Simulation summary

According to rev-vdW-DF2, trigonal HfSe<sub>2</sub> (P-3m1) (P = 2 GPa) has a volume of 23.8 Å³ per atom. According to DFT (LDA), stannite-type Ag<sub>2</sub>ZnSnS<sub>4</sub> (remark: doubtful: it includes the strain energy of another functional's geometry) has a formation energy of -0.40 eV per atom. According to DFT-PBEsol, monoclinic ordered ScGa<sub>0.5</sub>Al<sub>0.5</sub>O<sub>3</sub> (Cm) (-0.5% [100] uniaxial strain) (remark: doubtful) has a hole mass (harmonic mean over directions) of 3.663 m_e. At the DFT-HSE06 level, trigonal ordered MgS<sub>0.5</sub>Se<sub>0.5</sub> (P3m1) shows a computed band gap of 3.89 eV. At the PET-OMat-S (machine-learned potential) level, rhombohedral ordered Ta<sub>0.5</sub>Nb<sub>0.5</sub>C (R-3m) (P = 1.5 GPa) shows a volume of 11.3 Å³ per atom. At the DFT-PBEsol level, B-Nb<sub>2</sub>O<sub>5</sub> (+2% axial strain along [010] at fixed cross-section) shows a hole mass (harmonic mean over directions) of 2.660 m_e. At the DFT-PBEsol level, rhombohedral ordered Sc<sub>0.6</sub>In<sub>0.4</sub>N (R-3m) (-3.6% axial strain along [0001] at fixed cross-section) shows a mean distance to the nearest neighbour of 2.229 Å, a shortest distance from In to its first shell of neighbours of 2.285 Å and a longest distance from In to its first shell of neighbours of 2.287 Å. At the DFT-PBE level, monoclinic Ta<sub>3</sub>Co<sub>8</sub>Al (C2/m) (P = 3 GPa) shows a lattice constant a of 8.773 Å, a lattice constant b of 5.320 Å, a lattice constant c of 6.763 Å, a density of 11.85 g/cm³, a mean distance to the nearest neighbour of 2.471 Å and a shortest distance from Ta to its first shell of neighbours of 2.507 Å. At the TPSS level, cubic Au (Fm-3m) shows an elastic constant C44 of 40.86 GPa, a Poisson's ratio (Hill average) of 0.423, a longitudinal speed of sound in a polycrystal of 3.275 km/s, a transverse speed of sound in a polycrystal of 1.199 km/s and an elastic Debye temperature of 156.3 K. When it is measured, the C44 is 42 GPa (cubic, single crystal, 296.5 K), the Poisson's ratio is 0.42, the longitudinal speed of sound is 3.24 km/s (polycrystal, 295 K), the transverse speed of sound is 1.2 km/s (polycrystal, 295 K) and the Debye temperature is 170 K (approximate). According to DFT-r2SCAN, monoclinic MgMnOTe (Pm) (remark: doubtful: it includes the strain energy of another functional's geometry) has a formation energy of -1.19 eV per atom. At the vdW-DF level, ZnSiSb2 (P4/mmm) shows a volume of 25.2 Å³ per atom. According to revPBE, thortveitite-type Cd<sub>2</sub>V<sub>2</sub>O<sub>7</sub> (under biaxial strain of -3.6% in the (001) plane) has a computed band gap of 2.44 eV.